Na3As-type Na3P by r2SCAN meta-GGA → cell volume per atom 22.9 Å³/atom [experiment: volume 23.32 Å³/atom (165 K, diffraction)]
Pb2HfTiO6 [Pmm2] by DFT (PBEsol) (remark: doubtful) → conduction-band effective mass 1.04 mₑ
TlI [Fm-3m], (001) biaxial strain, ε = +1% by WC → cell volume per atom 40.9 Å³/atom [experiment: unstrained TlI (Pm-3m): volume 36.99 Å³/atom (diffraction)]
SnPbF4 [C222_1], (010) biaxial strain, ε = +2% by DFT-LDA → computed energy gap 3.15 eV [experiment: unstrained SnPbF4 (fluorite, Fm-3m): band gap 3.5 eV (quenched to room temperature)]
MoSeTe [P-6m2], (0001) biaxial strain, ε = +1% by PBE+D3(BJ) → cell volume per atom 22.2 Å³/atom
nitratine (NaNO3) [R-3c], +2.4% biaxial strain in the (0001) plane by HSE06@PBE → computed energy gap 5.22 eV
clausthalite (PbSe), (001) biaxial strain, ε = -0.8% by r2SCAN meta-GGA → conduction-band effective mass 0.15 mₑ [experiment: unstrained PbSe (Fm-3m): electron mass 0.07 m_e (300 K)]
VTi [R-3m] by DFT-LDA → electronic density of states near the Fermi level (within about 0.2 eV) 1.779 states/eV per atom, mean Fermi velocity ⟨vF⟩ 3.311 10⁵ m/s
BaCO3 [R32] by DFT-LDA → ΔEf -2.47 eV/atom [experiment: BaCO3 (witherite, Pnma): formation enthalpy -1213 kJ/mol]
Pb2MgS2Se [P3m1] by HSEsol → computed energy gap 1.41 eV
ScGe2SbTe5 [P3m1], (0001) in-plane biaxial strain of +3%, no out-of-plane cell relaxation by HSE06 hybrid DFT → computed energy gap 0.68 eV
MoWS6 [Amm2], (001) biaxial strain, ε = +3% by r2SCAN meta-GGA → computed energy gap 0.00 eV
FeRu [Cm] by DFT (PBEsol) (remark: doubtful) → cell volume per atom 11.7 Å³/atom
MgCaH4 [P2_1/m], (010) biaxial strain, ε = -2.25% by DFT (PBE) → computed energy gap 2.21 eV
FeRe2YO8 [P2/c] by r2SCAN meta-GGA → magnetization M 0.08 Bohr magnetons per atom
diamond cubic Si [Fd-3m] by r2SCAN meta-GGA → cell volume per atom 20.1 Å³/atom [experiment: volume 20.02 Å³/atom (298 K, diffraction)]
Hg2SrCa [Fm-3m] by DFT-LDA → electronic density of states near the Fermi level (within about 0.2 eV) 0.562 states/eV per atom, mean Fermi velocity ⟨vF⟩ 6.428 10⁵ m/s
AlGaN2 [P3m1], (0001) biaxial strain, ε = -0.8% by GW (G₀W₀@LDA) → computed energy gap 4.19 eV
Cd4Hg2SeS5 [P3m1] by PET-OMAD-S+D3(BJ) (machine-learned potential) → cell volume per atom 24.7 Å³/atom
PbSiC2 [R3m], -2% biaxial strain in the (0001) plane by PBE0@PBE → computed energy gap 1.75 eV
Mn6GaSn [P-6m2] by DFT (PBEsol) → ΔEf 0.09 eV/atom
TiScO3 [Pm-3m], at 4 gigapascals by PBE+U → electronic density of states near the Fermi level (within about 0.2 eV) 0.516 states/eV per atom
V2Ca3O5F2 [I4/mmm] by PBE+U → magnetization M 0.00 Bohr magnetons per atom
TaZrC2 [P-3m1] by PET-OMat-S (machine-learned potential) → cell volume per atom 12.1 Å³/atom